Calculated properties

With PBEsol, we obtain for HgMg₃Te₆Zn₂ [P3m1] a volume per atom of 31.7 Å3/atom. Calculations on Cu₂MgSe₃SnTe [Cm] with r2SCAN+SOC yield a volume per atom of 25.4 Å3/atom. With HSE06, we obtain for Ca₃Nb₂O₉Sr [P3̄m1] a volume per atom of 15.0 Å3/atom. Calculations on Co₄V₃Zn [R3̄m] with r2SCAN+rVV10 yield a volume per atom of 11.7 Å3/atom. Calculations on KMg₄Sb₃ [P4/mmm] (at a pressure of 2 GPa) with PBEsol yield a volume per atom of 27.8 Å3/atom. Calculations on Ge₂Mg₃PtSi₃ [P6̄2m] with HISS yield a volume per atom of 16.9 Å3/atom. With SevenNet-l3i5 (machine-learned potential), we obtain for Ca₂CrO₄ [I4/mmm] a volume per atom of 12.2 Å3/atom. Calculations on AgCs₄Cu₃ [Pmm2] (biaxial ε∥ = +1%, (001) plane) with PET-OMat-S (machine-learned potential) yield a volume per atom of 41.2 Å3/atom. Calculations on CoSiTi [P4/nmm] (at a pressure of 5 GPa) with BEEF-vdW yield a volume per atom of 13.0 Å3/atom. With SevenNet-l3i5 (machine-learned potential), we obtain for AuGaMg [F4̄3m] a volume per atom of 20.8 Å3/atom. When AuGaMg (P-62m) is measured, the volume is 17.62 Å³/atom (296 K, diffraction). With LDA, we obtain for Au₂Y [I4/mmm] a volume per atom of 19.6 Å3/atom. With HSE06+D3, we obtain for S₂Se₄Sn₃ [P3̄m1] (biaxial ε∥ = +1.5%, (0001) plane) a volume per atom of 26.0 Å3/atom. Calculations on Ba₂PbZn [Fm3̄m] with PBEsol+D3(BJ) yield a volume per atom of 33.3 Å3/atom. Calculations on BC₃Nb₂Ta₂W₄ [Cm] with r2SCAN yield a volume per atom of 13.3 Å3/atom. With PET-OMAD-S (machine-learned potential), we obtain for Cd₂HgS₂Te [P3m1] a volume per atom of 27.8 Å3/atom. With LDA, we obtain for HgK₂S₂Se₂Si [C2] a volume per atom of 24.1 Å3/atom. With r2SCAN, we obtain for Hf₄InPd [P2/m] a volume per atom of 20.7 Å3/atom. With BLYP, we obtain for β-cristobalite AlPO4 [F-43m] a volume per atom of 18.2 Å3/atom. In the lab, AlPO4 (P3121) shows a volume of 12.89 Å³/atom (diffraction). With PBEsol, we obtain for Au₉HfNb₂ [P3̄m1] a volume per atom of 17.6 Å3/atom. With LDA, we obtain for Sn3Si4C3 [R3m] (+3% biaxial strain in the (0001) plane) a volume per atom of 17.6 Å3/atom. Calculations on AuBaLaS₂Se [Cmcm] with r2SCAN+D4 yield a volume per atom of 27.1 Å3/atom. Calculations on GeY₅ [C2/m] with HSEsol yield a volume per atom of 30.7 Å3/atom. Calculations on GeN₂Na₂ [I4/mmm] (biaxial ε∥ = -1.5%, (100) plane) with PBEsol yield a volume per atom of 15.8 Å3/atom. With PET-OMat-S+D3(BJ) (machine-learned potential), we obtain for Sr2SnI6 [C2/m] (+1.5% biaxial strain in the (001) plane) a volume per atom of 44.2 Å3/atom. With r2SCAN+rVV10, we obtain for CoFeNi₃ [Cm] a volume per atom of 10.7 Å3/atom. With SevenNet-l3i5 (machine-learned potential), we obtain for Ag₂BaF₈Ti [P2/m] a volume per atom of 16.9 Å3/atom. Calculations on Al₂InN₃ [I4̄m2] (ε_[110] = -3%, uniaxial) with r2SCAN yield a volume per atom of 11.9 Å3/atom. Calculations on BaCdIn₃ [I4̄m2] with PBEsol yield a volume per atom of 28.3 Å3/atom. With r2SCAN+D4, we obtain for Al₄Mg [I4/m] a volume per atom of 16.9 Å3/atom. With r2SCAN+D3(BJ), we obtain for AsBi₃P₂ [Cm] a volume per atom of 28.1 Å3/atom. Calculations on ordered AlP₀.₄As₀.₆ [R3m] with optB88-vdW yield a volume per atom of 22.7 Å3/atom. Calculations on Al₂F₆Pd [Fm3̄m] with LDA yield a volume per atom of 12.7 Å3/atom.